How well do first-principles methods describe Cd(NO3)(OH)·H2O (Pbca)?

Volume. Calculations give 10.5 Å³/atom with HSE06+D3 and 10.05 Å³/atom with r²SCAN+rVV10. Experiment gives 10.44 Å³/atom (diffraction).